Computed values

Zr<sub>2</sub>O(0001) (P-31m); r2SCAN+rVV10; surface formation energy 1.94 J/m²
Cs<sub>3</sub>Te<sub>2</sub>S (P-62m); HSE; computed smallest direct band-gap energy E<sub>g</sub>,dir 1.72 eV; computed band gap including spin-orbit coupling 1.13 eV
Co<sub>6</sub>Ge<sub>2</sub>Si(011) (Amm2); r²SCAN; surface formation energy 1.70 J/m²
SrZrO<sub>3</sub> (Cmcm); r2SCAN+rVV10; enthalpy of formation -3.65 eV per atom [measured: SrZrO3 (orthorhombic perovskite, Pnma): formation enthalpy = -1768 kJ/mol (powder, 298.15 K, emf third-law analysis combined with binary oxide data)]
θ-Ni2Si (P63/mmc); r²SCAN; magnetic moment 0.00 μB/atom
KFeP (P4/nmm); r2SCAN+rVV10; ρ<sub>calc</sub> 3.40 g cm⁻³; decomposition energy ΔE<sub>d</sub> (compound minus competing phases) 8 meV per atom; crystal binding energy relative to isolated atoms 3.56 eV per atom
Cd4ZnSe5 (I-4m2); the study of doping limits (r2SCAN+rVV10, against HSE06's band edges); p-type Fermi-level pinning energy above the valence-band maximum -0.24 eV; CBM energy minus n-type Fermi-level pinning energy -0.70 eV; doping limit (lesser of n-type and p-type) -0.70 eV
Bi<sub>3</sub>AsTe<sub>6</sub> (R3m); r2SCAN+D4; enthalpy of formation -0.18 eV per atom
Mg3TeO6 (R-3); r²SCAN; self-trapped hole (STH) level above E<sub>v</sub> 2.20 eV; E<sub>ST</sub>(h⁺) 0.80 eV
ScZrN (P-6m2); r²SCAN; shear modulus μ 68 GPa; Young modulus 172 GPa
MgGa<sub>2</sub>SiN<sub>4</sub> (I-42m); r²SCAN; atomic volume 11.0 Å³ per atom
CoIr<sub>2</sub>Te<sub>6</sub> (C2/m); r²SCAN; ρ<sub>calc</sub> 9.08 g cm⁻³; decomposition energy ΔE<sub>d</sub> (compound minus competing phases) 38 meV per atom; crystal binding energy relative to isolated atoms 3.87 eV per atom; DOS at E<sub>F</sub> 0.54 per eV per atom
Sc<sub>2</sub>N(10-17) (R-3m); GGA-PBEsol; surface formation energy 1.50 J/m²
Ta2ZnGa2Al3 (P-4m2), (110) surface; r²SCAN; electron work function 4.22 eV
tetragonal perovskite SrHfO<sub>3</sub>, lutetium substitutional on hafnium (Lu<sub>Hf</sub>); r2SCAN, against HSE06's band edges; acceptor charge transition level referenced to the VBM 1.19 eV; ionisation energy of the defect's deepest level with respect to the closer band edge 1.19 eV
HgPb<sub>3</sub> (P4/mmm); r²SCAN; ρ<sub>calc</sub> 11.61 g cm⁻³; decomposition energy ΔE<sub>d</sub> (compound minus competing phases) 9 meV per atom; crystal binding energy relative to isolated atoms 2.22 eV per atom; DOS at E<sub>F</sub> 0.48 per eV per atom